DFT results

We ran BEEF-vdW on Cs2SrCaI6 (space group Fm-3m) and found that its heat of formation is -1.87 eV per atom.
We ran DFT (LDA) on monoclinic SiP (space group C2/m, monoclinic) (-1.5% [010] uniaxial strain) and found that its calculated bandgap energy is 0.82 eV. In experiments on unstrained SiP (Cmc21), the band gap is 1.71 eV.
When monoclinic Ti3Zn2CuGa6 (space group C2/m, monoclinic) is calculated with DFT-PBEsol, the DOS within ~0.4 eV of E_F is 0.325 states/eV per atom, the Hill-averaged shear modulus G_H is 79.46 GPa, the E_Hill is 196.0 GPa, the maximum zone-centre phonon frequency ω_max of the modelled cell is 294.8 cm^-1, the ΔE_mix vs. P4/mmm TiZnGa2 and P4/mmm TiCuGa2 is -9.288 meV/atom and the Voigt-Reuss-Hill Poisson ratio ν_VRH is 0.234.
When trigonal Pd9Mg2Zn (space group P-3m1, trigonal) is calculated with r2SCAN-L, the heat of formation is -0.40 eV per atom.